DFT results

Task: estimate the r2SCAN result for La3GaBr3 (Pm-3m).
Answer: theoretical band-gap energy 0.0 eV

Task: estimate the revPBE result for W3Mo2Ru (Amm2).
Answer: theoretical band-gap energy 0.0 eV

Q: What does GLLB-SC give for the (0 1 0) face of tantalum oxide (Ta2O5) (Cmmm, orthorhombic) (6.5 Å thick film)?
A: The theoretical band-gap energy is 4.0 eV.
In experiments on bulk Ta2O5 (phase not stated), the band gap is 3.9 eV.

Task: estimate the HSE06@PBE result for Hf2ZrS4Se2 (C2/m).
Answer: theoretical band-gap energy 1.6 eV

Q: What does HSE06 give for a (100) film of ZrTiSi2 (about 8 Å thick (on the ordered crystal's own axes), with V for the outermost Ti)?
A: The theoretical band-gap energy is 0.0 eV.

Q: What does PBE give for the (10-10) face of AlZr2N MAX phase (14.1 Å thick film)?
A: The theoretical band-gap energy is 0.0 eV.

Q: What does HSE06 give for B20 RhSi?
A: The theoretical band-gap energy is 0.0 eV.

Task: estimate the LDA result for the (11-20) face of wurtzite BP (6.3 Å thick film).
Answer: theoretical band-gap energy 1.2 eV
Measurements on bulk BP (zinc blende, F-43m) find a band gap of 2.0 eV.

Task: estimate the PBE result for a thin (100)-oriented layer of Al-Cu compound Al2Cu (~9 Å thick, outermost Al replaced by Ir).
Answer: theoretical band-gap energy 0.0 eV

Task: estimate the r²SCAN+D3(BJ) result for MoS3 (P4/ncc).
Answer: theoretical band-gap energy 1.1 eV

Q: What does PBE give for the (0 0 1) face of Co-Pd compound CoPd (Fd-3m, cubic) (3.8 Å thick film)?
A: The theoretical band-gap energy is 0.0 eV.
When bulk Pd0.5Co0.5 (alloy) is measured, the band gap is 0 eV (metallic, no gap).

Q: What does PBE give for the (1 1 0) face of nickel gallium antimonide (Ni3Ga2Sb2) (C2/m, monoclinic) (3.6 Å thick film)?
A: The theoretical band-gap energy is 0.0 eV.

Q: What does vdW-DF-C09 give for a (001) film of Ni2Cu3 (about 12 Å thick ({110} on the underlying cubic axes))?
A: The theoretical band-gap energy is 0.0 eV.

Q: What does LDA give for the (0 1 0) face of W-Mo compound W3Mo (Cmmm, orthorhombic) (4.5 Å thick film)?
A: The theoretical band-gap energy is 0.0 eV.

Q: What does SCAN give for LaLuY2O6 (Pm)?
A: The theoretical band-gap energy is 4.4 eV.

Q: What does optB88-vdW give for a sheet of Mg2CaCl6 (C2/m) (1 layer)?
A: The theoretical band-gap energy is 5.5 eV.

Task: estimate the optB86b-vdW result for the (110) surface of Au2AgSn (Cmcm) (10.2 Å film).
Answer: theoretical band-gap energy 0.0 eV

Task: estimate the HSE06 result for an isolated sheet of tungsten sulfide (WS2) (P63/mmc, hexagonal) (1 monolayer).
Answer: theoretical band-gap energy 2.4 eV
When WS2 (P63/mmc) is measured, the band gap is 2.38 eV (nanostructure, 1 layer, 300 K, scanning tunnelling spectroscopy).

Q: What does PBE give for SnMg2GeN4 (Pc, monoclinic)?
A: The theoretical band-gap energy is 1.9 eV.

Q: What does PBE0@PBE give for the (001) surface of rutile GeO2 (P42/mnm) (8.7 Å film)?
A: The theoretical band-gap energy is 3.1 eV.
Experimentally, bulk GeO2 (rutile, P42/mnm) has a band gap of 4.68 eV (10 K, optical absorption).

Q: What does r²SCANh give for zincblende ZnS (F-43m, cubic)?
A: The theoretical band-gap energy is 3.5 eV.
In the lab, ZnS (F-43m) shows a band gap of 3.6 eV (sphalerite, at Γ).

Q: What does revPBE give for the (0001) face of Ag-Cd compound Ag3Cd (P63/mmc, hexagonal) (7.2 Å thick film)?
A: The theoretical band-gap energy is 0.0 eV.

Task: estimate the r2SCAN result for the (1 0 0) face of Al4InP3As2 (Imm2, orthorhombic) (6.0 Å thick film).
Answer: theoretical band-gap energy 0.5 eV

Q: What does PBEsol give for the (1 1 0) face of β-ThCl4 (11.9 Å thick film)?
A: The theoretical band-gap energy is 3.7 eV.

Q: What does PBEsol0 give for Al4As3Sb (Cm, monoclinic)?
A: The theoretical band-gap energy is 2.2 eV.

Q: What does PBEsol give for Al2Ag2Se3S (C2, monoclinic)?
A: The theoretical band-gap energy is 1.3 eV.

Task: estimate the WC result for the (100) surface of Si5C (Imm2) (7.1 Å film).
Answer: theoretical band-gap energy 0.0 eV

Task: estimate the PBE result for Ni2PtPdTi4Si4 (Pm, monoclinic).
Answer: theoretical band-gap energy 0.0 eV

Q: What does PBEsol give for Ti3ZrHf2C2N4 (Amm2, orthorhombic)?
A: The theoretical band-gap energy is 0.0 eV.

Q: What does HSE06@PBE give for Ga5BAs6 (P31m, trigonal)?
A: The theoretical band-gap energy is 1.1 eV.

Task: estimate the rSCAN result for PbTiO3 (R3m).
Answer: theoretical band-gap energy 2.7 eV

Task: estimate the HSEsol result for spinel MgRh2O4 (Fd-3m).
Answer: theoretical band-gap energy 3.1 eV